DFT-HSE06 gives Co3 Rb2 S4 [Fmmm, orthorhombic] a magnetization M of 0.33 μB per atom.
DFT-PBEsol gives B4 Co3 Fe1 Y2 [C222, orthorhombic] ([001] axis strained by +3.6%, remaining dimensions unchanged) a density of states within about 0.2 eV of the Fermi energy of 0.398 states/eV per atom, an elastic strain energy of 16.21 meV/atom and a tension-positive uniaxial stress of 12.31 GPa.
GFN1-xTB (tight binding) gives 6H-SiC [P63mc, hexagonal] (biaxial ε∥ = -2%, (0001) plane) a mean atomic volume of 10.9 Å³/atom. Experiment gives unstrained SiC (6-layer polytype, P63mc) a volume of 10.36 Å³/atom (diffraction).
PBE+D3(BJ) predicts that AgH2AlCO5 [Imma, orthorhombic] has a calculated band gap of 2.56 eV.
PBE+D3(BJ) predicts that S3 Se1 Sn2 [P3m1, trigonal] has a Hill-averaged shear modulus GH of 22.21 GPa, a VRH Young's modulus of 55.11 GPa, a single-crystal elastic constant C11 of 119.6 GPa, a single-crystal elastic constant C12 of 32.00 GPa and a single-crystal elastic constant C13 of 14.52 GPa.
DFT-PBE predicts that SnSiGe2 [Cm] (+1% biaxial strain in the (001) plane) has a mean atomic volume of 26.0 Å³/atom.
DFT-PBEsol predicts that BaPbRu2O6 [P4/nbm] has a mean atomic volume of 12.4 Å³/atom.
PET-MAD-S 1.6 (machine-learned potential) predicts that I1 In1 Mg1 Te2 [P2/m, monoclinic] has a heat of formation of -0.61 eV/atom.
DFT (LDA) gives a freestanding sheet of S1 Se3 Zr2 a valence band maximum below the vacuum level of 5.80 eV.
DFT-r2SCAN predicts that La1 O1 P1 Zn1 [P4/nmm, tetragonal] (+1% (100) biaxial strain, out-of-plane dimension fixed) has a conduction-band effective mass of 0.26 m_e.
PET-OMAD-S (machine-learned potential) gives Ga3 In1 Sb4 [Pmm2, orthorhombic] a lowest zone-centre optic mode frequency (negative when imaginary) of 39.71 cm⁻¹.
PET-OMat-S (machine-learned potential) gives C3 Pb1 Si3 Sn1 [P3m1, trigonal] (remark: doubtful: it includes the strain energy of another functional's geometry) a heat of formation of 0.01 eV/atom.
PET-MAD-S 1.6 (machine-learned potential) predicts that Al4 Ga1 N6 Sc1 [Cm, monoclinic] has a heat of formation of -1.49 eV/atom.
LAK predicts that a freestanding sheet of S1 Se1 W1 (under an in-plane biaxial strain of +1.6%) has a conduction-band effective mass of 0.31 m_e.
SevenNet-l3i5 (machine-learned potential) gives Ge1 N8 Si5 [I-4, tetragonal] (+1.5% axial strain in the [110] direction) an elastic strain energy of 2.617 meV/atom and a tension-positive uniaxial stress of 5.554 GPa.
CHGNet 0.3.0 (machine-learned potential) gives O6 Pt3 Te1 [R3, rhombohedral] (remark: doubtful: it relaxed to a cell whose proportions differ from the given one's by over 8%) a mean atomic volume of 14.7 Å³/atom.